We ran r²SCAN on Zn2SeS (P-4m2) (3 + 3 superlattice) and found that its volume per atom is 21.1 Å3/atom. When Ta₂ZrMoP₄ (P3m1) is calculated with r2SCAN+SOC, the volume per atom is 16.1 Å3/atom. We ran r2SCAN+D3(BJ)-ATM on TiAl₂ (Cmmm) ((100) plane strained biaxially by -1%) and found that its volume per atom is 15.3 Å3/atom. As measured, unstrained TiAl2 (Cmmm) has a volume of 16.09 Å³/atom (diffraction). We ran HSE on BaPtGe₃ (I4mm) and found that its volume per atom is 21.5 Å3/atom. Experimentally, BaPtGe3 (I4mm) has a volume of 21.31 Å³/atom (293 K, diffraction). When HfZr₃Zn₂ (P4mm) is calculated with BEEF-vdW, the volume per atom is 20.5 Å3/atom. When Zr₂SnS₂Se₄ (P3m1) is calculated with r2SCAN+D3(BJ), the volume per atom is 24.7 Å3/atom. We ran r²SCAN on GaAl5N4P2 (P3m1) (at 3 GPa) and found that its volume per atom is 13.0 Å3/atom. We ran r²SCAN on rhombohedral LaAlO₃ and found that its volume per atom is 10.9 Å3/atom. Experimentally, it has a volume of 11.05 Å³/atom (diffraction). We ran BEEF-vdW on Ru₄GeSi₃ (R3) (under 4 GPa) and found that its volume per atom is 13.4 Å3/atom. We ran LDA on MgPbSSe (P4/mmm) and found that its volume per atom is 23.2 Å3/atom. We ran rev-vdW-DF2 on SiSb₂S₄ (R-3m) and found that its volume per atom is 22.4 Å3/atom. We ran mBEEF on Sc₂Ag₃ (I4/mmm) (under 10 GPa) and found that its volume per atom is 17.6 Å3/atom.